First-principles data

tetragonal ScCu₂ in I4/mmm; r2SCAN; lattice constant c 8.326 Å
hexagonal BaTiSi₃O₉ in P6̄c2; r2SCAN; lattice constant c 9.795 Å [observed: a = 6.641, c = 9.76 Å (benitoite)]
D022 vanadium trialuminide; PBE; lattice constant c 8.311 Å [observed: a = 3.78, c = 8.33 Å (D0_22)]
tetragonal strontium molybdate; r2SCAN; lattice constant c 11.975 Å [observed: a = 5.38, c = 11.97 Å (scheelite type)]
tetragonal Zr₂Ag in I4/mmm; PBEsol; lattice constant c 11.967 Å [observed: a = 3.246, c = 12.004 Å (X-ray powder diffraction)]
CdP4 in P21/c; r2SCAN; lattice constant c 7.669 Å; cell angle β 99.51 degrees [observed: a = 5.27, b = 5.19, c = 7.66 Å (X-ray diffraction, on the paper's own axes)]
Os2Si3 in Pbcn; PBE; lattice constant c 5.621 Å [observed: a = 11.094, b = 8.927, c = 5.551 Å (diffraction, on the paper's own axes)]
AgBiP2Se6 in R-3; PBE; lattice constant c 45.271 Å [observed: a = 6.652, c = 39.615 Å (single crystal, 298 K, single-crystal X-ray diffraction)]
hexagonal Mo₅Ge₃ in P6₃/mcm; r2SCAN; lattice constant c 5.114 Å
1T-SnSe2 in P-3m1; r2SCAN; lattice constant c 6.513 Å [observed: a = 3.811, c = 6.137 Å (powder X-ray diffraction)]
xenotime yttrium orthophosphate in I4₁/amd; PBEsol; lattice constant c 6.001 Å [observed: a = 6.885, c = 5.982 Å]